Computed values

We ran PW91 on ZrTiSiGe (space group Pm) (1 + 1 superlattice) and found that its atomic volume is 17 A^3/atom.
When VW (space group Pm-3m) (superlattice, 1/1 stacking) is calculated with PBE, the atomic volume is 15 A^3/atom.
When PtPdSi2 (space group P2_1/m) is calculated with MACE-MPA-0 (machine-learned potential), the atomic volume is 15 A^3/atom.
When PbSnSSe (space group Pmm2) is calculated with PBE, the atomic volume is 28 A^3/atom.
We ran MACE-MPA-0 (machine-learned potential) on ScNb (space group P-6m2) (superlattice, 1/1 stacking) and found that its atomic volume is 20 A^3/atom.
We ran PET-MAD-S 1.6 (machine-learned potential) on Mg3Zn3S4Se2 (space group R3) (superlattice, 1/1 stacking) and found that its atomic volume is 22 A^3/atom.
When Sn (elemental tin) (space group P6_3/mmc) is calculated with MACE-MPA-0 (machine-learned potential), the atomic volume is 27 A^3/atom. Experimentally, Sn (I41/amd) has a volume of 27.05 Å³/atom (diffraction).
We ran PBE on Cd2SeSO8 (space group C2/m) (2 + 2 superlattice) and found that its atomic volume is 15 A^3/atom.
When SnPbGeSi (space group Pmm2) (superlattice, 1/1 stacking) is calculated with SevenNet-0 (machine-learned potential), the atomic volume is 31 A^3/atom.
When Ga2SbAs (space group P-4m2) (3 + 3 superlattice) is calculated with PBE, the atomic volume is 27 A^3/atom.
We ran PBEsol on SrCaN (space group P2/m) (1 + 1 superlattice) and found that its atomic volume is 26 A^3/atom.
When InAlSb2 (space group R3m) is calculated with PBE, the atomic volume is 33 A^3/atom.
We ran PBE on ordered AlAs0.5P0.5 (space group Pmmn) (superlattice, 4/4 stacking) and found that its atomic volume is 17 A^3/atom.
We ran SevenNet-l3i5 (machine-learned potential) on Hg2Zn2TeSSe2 (space group R3m) (superlattice, 1/1 stacking) and found that its atomic volume is 28 A^3/atom.
We ran PET-MAD-S 1.6 (machine-learned potential) on ordered CdS0.5Te0.5 (space group P3m1) and found that its atomic volume is 30 A^3/atom.
When Nb4AlGaC2 (space group P-6m2) (superlattice, 1/1 stacking) is calculated with PET-OMat-S (machine-learned potential), the atomic volume is 15 A^3/atom.
When InGaAl2N4 (space group Pm) (superlattice, 2/2 stacking) is calculated with PET-OMAD-S (machine-learned potential), the atomic volume is 12 A^3/atom.
We ran PBE+D3(BJ) on InBSb2 (space group P-4m2) and found that its atomic volume is 26 A^3/atom.
We ran PET-OMAD-S (machine-learned potential) on In3PSb2 (space group P3m1) and found that its atomic volume is 31 A^3/atom.
When K2SnGeSb2 (space group P3m1) (superlattice, 1/1 stacking) is calculated with r2SCAN, the atomic volume is 35 A^3/atom.
We ran Stillinger-Weber (force field) on ZnCdSeTe (space group Pmm2) (superlattice, 1/1 stacking) and found that its atomic volume is 28 A^3/atom.
When MnFe3Pt2Ni2 (space group Amm2) is calculated with PBEsol, the atomic volume is 12 A^3/atom.
We ran LDA on CuAu-ordered GaAs0.5P0.5 (space group P-4m2) (superlattice, 1/1 stacking) and found that its atomic volume is 21 A^3/atom.
We ran vdW-DF2 on HfCo2 (space group Fd-3m) and found that its atomic volume is 14 A^3/atom. As measured, it has a volume of 13.68 Å³/atom (diffraction).